Formula & Space group & Case & Theory & Remark & Result & measured \\
\hline
Cd2SSe3Zn2 & Pm & - & DFT (PBEsol) & - & hole effective mass (harmonic mean over directions) 0.246 m₀ & - \\
AlAs6GaIn4 & P3m1 & - & DFT (PBEsol) & - & bulk elastic modulus 59 GPa & - \\
Ge2SSe & Amm2 & - & HSE06@PBE & - & computed bandgap energy 1.15 eV & Ge2SSe (alloy, Pnma): band gap = 1.28 eV (optical absorption) \\
cubic SrF2 & Fm-3m & at 6 GPa & DFT (PBE) & - & computed bandgap energy 7.21 eV & - \\
Pb2ZrTiO6 & P4/mmm & - & DFT (r2SCAN) & without LO-TO splitting & highest phonon wavenumber at q = 0 (without LO–TO splitting) 744 cm^-1 & - \\
AlGaIn2O6 & R3 & +2% strain along [0001], no Poisson relaxation & GW (G0W0@PBEsol) & - & computed bandgap energy 3.68 eV & - \\
InGa3S4 & P3m1 & - & SevenNet-0+D3(BJ) (machine-learned potential) & - & polycrystalline shear modulus in the Voigt-Reuss-Hill approximation 14.07 GPa; modulus of elasticity (Hill average) 36.61 GPa; single-crystal elastic constant C11 79.89 GPa; single-crystal elastic constant C12 35.97 GPa; single-crystal elastic constant C13 7.84 GPa; single-crystal elastic constant C33 40.33 GPa & - \\
Pb2SeTe & R-3m & under 0.5 GPa & PBE0@PBE & - & computed Eg (direct) 1.303 eV & PbSe0.5Te0.5 (alloy, Fm-3m) at ambient pressure: band gap = 0.3 eV (300 K, optical gap) \\
FeMnNi6 & P4/mmm & - & DFT (PBEsol) & - & mean density of states in a window of roughly ±0.2 eV centred on EF 0.750 states/eV per atom; spin polarisation near the Fermi level -38.11 %; largest single-site spin moment (m_max) 3.364 μ_B & - \\
Pb2AlTaO6 & P4/mmm & -1% biaxial strain in the (001) plane & DFT (PBE) & - & average volume per atom 12.4 Å³/atom & - \\
Ta2O5 & Pmmn & +0.75% biaxial strain in the (001) plane & DFT (PBEsol) & - & cell parameter a 3.867 Å; lattice constant b 13.09 Å; cell parameter along the c axis 3.857 Å; theoretical density 7.516 g/cm³; mean distance to the closest neighbouring atom 1.942 Å; shortest Ta nearest-neighbour distance 1.912 Å & unstrained Ta2O5 (rhombic): density = 8.2 g/cm³ \\
Y3CH5 & P-62m & - & AM05 & - & formation energy from the elements -0.26 eV atom⁻¹ & - \\
GaNbO6Sr2 & P4/mmm & - & MACE-MPA-0 (machine-learned potential) & without LO-TO splitting & highest phonon wavenumber at q = 0 (without LO–TO splitting) 699 cm^-1 & - \\
rubidium hexafluoroarsenate & R-3 & - & DFT (PBE) & doubtful & cell parameter a 5.733 Å; cell parameter along the c axis 15.71 Å & - \\
cubic Cs3Sb & Fm-3m & +2.4% uniaxial strain along [110] & GLLB-SC & - & effective mass of electrons 0.45 m₀ & - \\
BiS2Se2Ta & Cm & - & PBE+D3(BJ) & - & average volume per atom 24.0 Å³/atom & - \\